Crystal & Symmetry & System & Method & Remark & Result & measured \\
\hline
hexagonal gallium phosphide & - & - & DFT-PBE & - & crystal density 4.011 g/cc; mean nearest-neighbor separation 2.381 Å; lattice parameter along the a axis 3.880 Å; cell length c 6.394 Å; average distance from Ga to its 4 nearest neighbors 2.383 Å & GaP (F-43m): density = 4.1297 g/cm³ (single crystal, 300 K); GaP (P63mc): a = 3.842, c = 6.335 Å (nanostructure, synchrotron X-ray diffraction) \\
PbTiN2 & No. 46 & - & DFT-r2SCAN & doubtful: the k-points may have missed a band edge, or a crossing of bands & average electron effective mass 0.48 m_e & - \\
lanthanum yttrium oxide (LaYO3) & No. 164 & 2:2 superlattice & DFT-PBE & doubtful & static dielectric constant ε0 28.0 & LaYO3 (Pnma): static permittivity = 29 (film, La2O3 and Y2O3 combined 1:1) \\
CsLuSeS & No. 10 & 1:1 superlattice & HSE06@PBE & - & calculated band gap 2.78 eV & - \\
SrPtAs & P63/mmc & - & DFT-PBE & doubtful: it includes the strain energy of another functional's geometry & enthalpy of formation -0.94 eV/atom & - \\
Mn2Fe2Pt2CoNi & No. 7 & 2:2 superlattice & DFT-PBEsol & - & spin polarization near the Fermi level 0.91 %; maximum atom-resolved spin moment 2.828 μB & - \\
TaNb3BiAsP2 & No. 25 & 1:1 superlattice & PET-OMAD-S (machine-learned potential) & - & VRH shear modulus G 62.98 GPa; Young's modulus E in the Hill approximation 166.9 GPa; highest zone-center phonon frequency of the computed cell 361.9 1/cm; ν_VRH 0.325; longitudinal sound velocity vl (polycrystalline) 5.073 km/s; transverse sound velocity vt of the polycrystalline aggregate 2.583 km/s & - \\
AsSbSe2Te & - & atomically thin sheet, two monolayers stacked with a 180° twist, selenium above arsenic & PBE+D3 & doubtful & CBM depth below vacuum 4.61 eV & - \\
Mo2TiVSi4 & No. 25 & - & DFT-r2SCAN & - & near-Fermi-level density of states (DOS, window half-width ≈ 0.4 eV) 0.552 states/eV per atom & - \\
K4Ag2AsP & Amm2 & 1 + 1 superlattice & PET-OMAD-S (machine-learned potential) & - & enthalpy of formation -0.35 eV/atom & - \\
cubic BaSnO3 & Pm-3m & - & HSE03 & - & calculated band gap 2.26 eV & band gap = 3.1 eV (perovskite) \\
In4AsPSb2 & P222 & 3 + 3 superlattice & DFT-PBEsol & - & enthalpy of formation -0.09 eV/atom & - \\